DFT results

compound & symmetry & system & experiment & method & remark & volume [Å³/atom] \\
\hline
CaC$_2$-I & - & - & CaC2 (P-1): volume = 16.32 Å³/atom (diffraction) & GGA-PBEsol & - & 15.5 \\
L11 NiCu & R$\bar{3}$m & (0001) plane strained biaxially by -1% & - & GGA-PBEsol & - & 10.6 \\
antifluorite K$_2$O & - & - & volume = 22.22 Å³/atom (diffraction) & PET-OMat-S (machine-learned potential) & - & 22.7 \\
MgTi4O8 & R-3m & - & - & GGA-PBEsol & - & 11.1 \\
Ca$_2$Fe$_7$P$_4$ & Pmn2$_1$ & - & - & GGA-PBE & - & 13.9 \\
SnGeSi & Imm2 & +3% strain applied along the [100] axis & - & LAK & - & 27.3 \\
CuAu-ordered In$_{0.5}$Ga$_{0.5}$P & - & - & - & SevenNet-0 (machine-learned potential) & - & 23.5 \\
InB5N6 & P-62m & at 4 GPa & - & PET-OMAD-S+D3(BJ) (machine-learned potential) & - & 9.2 \\
CaAgAs & P6$_3$/mmc & - & CaAgAs (P-62m): volume = 21.32 Å³/atom (diffraction) & CHGNet 0.3.0 (machine-learned potential) & - & 22.8 \\
ordered PbGe$_{0.5}$Sn$_{0.5}$ & R3m & - & - & r²SCAN & - & 35.0 \\
ordered GaTe$_{0.5}$S$_{0.5}$ & R$\bar{3}$m & (10$\bar{1}$0) plane strained biaxially by -0.5% & - & r²SCAN & - & 21.3 \\
rhombohedral BaTiO$_3$ & R3m & - & volume = 12.83 Å³/atom (diffraction) & vdW-DF-cx & - & 12.9 \\
TlGaSeTe & P3m1 & (0001) plane strained biaxially by -2.4% & - & PET-OMat-S+D3(BJ) (machine-learned potential) & - & 29.2 \\
Li2CdSiO4 & C2/m & +2.4% biaxial strain in the (001) plane & unstrained Li2CdSiO4 (Pnma): volume = 11.11 Å³/atom (diffraction) & GGA-PBE & - & 10.4 \\
Fe$_6$CoMnNi$_2$ & P4mm & - & - & GGA-PBEsol & doubtful & 10.7 \\
ordered W$_{0.8}$Mo$_{0.2}$N & P$\bar{6}$m2 & (0001) plane strained biaxially by +2% & - & GGA-PBEsol & - & 10.3 \\